Calculated properties

## tin disulfide (Fd-3m, #227), (001) slab, 7.9 Å thick
PBE results
ionization potential: 6.01 eV
observed: SnS2 (2H polytype, hexagonal layered, P-3m1): ionisation energy 6.44 eV (single crystal, (001) face, 300 K, XPS valence band and secondary electron cut-off)

## AuCuSn2 (Pnnm, #58), (001) slab, 4.4 Å thick
PBE results
work function: 4.31 eV

## β-AlGaO3
AM05 results
energy of mixing from Ga2O3 and Al2O3 in the C2/m structure: 31.73 meV/atom

## ZrSiC2 (P63mc, #186)
PET-OMAD-S (machine-learned potential) results
shear modulus (Hill average): 53.48 GPa
Young's modulus (Hill average): 144.2 GPa
elastic constant C11: 266.2 GPa
elastic constant C12: 82.21 GPa
elastic constant C13: 117.0 GPa
elastic constant C33: 255.5 GPa

## Ta4WC5 (I4/m, #87), (100) slab, 10.6 Å thick
PBE results
surface energy: 1.94 J/m2

## Mo2Se2TeS, Ta-for-Mo substitution (Ta_Mo) (next to 2 Mo, 2 S, 3 Se and 1 Te) in a sheet, 1-in-12 replacement
optB88-vdW results
remark: doubtful
work function: 5.19 eV

## RuNiAl2 (Fm-3m, #225), Au-for-Ni substitution (Au_Ni), 1-in-8 replacement
LDA results
density of states within about 0.4 eV of the Fermi level: 0.414 states/eV per atom

## ZrSnS4 (P2/m), sheet, 1 layer
r2SCAN+D3(BJ) results
electron affinity: 6.25 eV

## germanium monoxide (P4/nmm, #129), 2D sheet, layer number N = 1
r2SCAN+rVV10 results
mean distance to the nearest neighbour: 2.059 Å
height between the outermost atoms: 2.117 Å
lattice constant a: 3.533 Å

## LaPd2Sb2 (P4/nmm, #129), (100) slab, 7.0 Å thick
PBEsol results
work function: 4.15 eV

## ZrO2 (P42/nmc), (100) surface, 16.3 Å film
HSE06 results
electron affinity: 1.67 eV
observed: ZrO2 (phase not stated): electron affinity 2.5 eV

## PdAuSn8 (C222, #21)
PBE results
volume: 25.5 Å³/atom

## Ga2SeS (P3m1), sheet, 3 layers
PBE+D3(BJ) results
remark: doubtful
ionization potential: 5.16 eV

## SnPtS2Se2 (P3m1, #156), P-for-S substitution (P_S) (next to 3 Pt), 1-in-8 replacement
LDA results
remark: doubtful
net spin moment of the cell: 0.290 μB
largest spin moment on one atom: 0.064 μB

## rutile vanadium dioxide (P42/mnm, #136), (100) slab, 6.8 Å thick
PBEsol results
surface energy: 0.78 J/m2

## Ba4Sn2TiRuO12 (I4/mmm, #139)
PBE results
remark: doubtful
density of states within about 0.4 eV of the Fermi level: 0.172 states/eV per atom
spin polarisation near the Fermi level: -74.95 %

## GaPSe4 (I-4, #82), (100) slab, 9.0 Å thick
revPBE results
theoretical smallest direct gap: 1.431 eV

## Zn4Te3S (P-43m, #215)
PBEsol results
formation energy: -0.46 eV/atom

## CdHgTe2, (11-20) film, about 9 Å thick ({110} on the underlying cubic axes), with S for the outermost Te
HSE06 results
ionization potential: 5.86 eV

## Na5NiSO2 (P4/mmm, #123)
PBEsol results
remark: doubtful
density of states within about 0.4 eV of the Fermi level: 0.315 states/eV per atom
spin polarisation near the Fermi level: -98.84 %

## rocksalt scandium monosulfide, (110) slab, 3.6 Å thick
r²SCAN results
density of states within about 0.2 eV of the Fermi level: 0.920 states/eV per atom

## Y2TaNbO8 (C2, #5), neutral O-site vacancy (V_O) (site 3 of 4), 24-atom supercell, elemental reference states
SevenNet-0 (machine-learned potential) results
formation energy: 6.50 eV

## MnFeNi (I4mm, #107)
PBE results
remark: not the ground state
volume: 11.1 Å³/atom

## CaHF (F-43m), (110) surface, 9.5 Å film
PBE results
electron affinity: 0.97 eV

## GaInAsSb (P3m1, #156)
PBE results
volume: 29.8 Å³/atom

## In4Ga2PAs5 (Cm, #8)
PBE results
volume: 27.3 Å³/atom

## V2RuCoGe2 (Pmn21, #31), (100) slab, 7.6 Å thick
r²SCAN results
density of states within about 0.2 eV of the Fermi level: 0.849 states/eV per atom

## LiAuO (Cmme, #67), neutral Li-site vacancy (V_Li), periodic cell with 24 atoms
PBE results
theoretical widest gap near the Fermi level: 1.408 eV
theoretical gap between filled and empty levels: 0.000 eV

## tetragonal LaOBiS2, 2D sheet, layer number N = 1
PBE+D3(BJ) results
ionization potential: 5.15 eV

## scandium aluminate (R32, #155), neutral O-site vacancy (V_O) (next to 2 Al), periodic cell with 40 atoms
B3LYP results
theoretical gap between filled and empty levels: 3.259 eV

## Cd4SSeTe2 (R3m, #160), (11-20) slab, 8.8 Å thick
HSE06 results
theoretical band gap: 2.18 eV

## InGa3PBiSb2 (Cm)
PBEsol results
remark: doubtful: it includes the strain energy of another functional's geometry
energy of mixing from InGa3PSb3 and InGa3PBi3 in the R3m structure: 4.423 meV/atom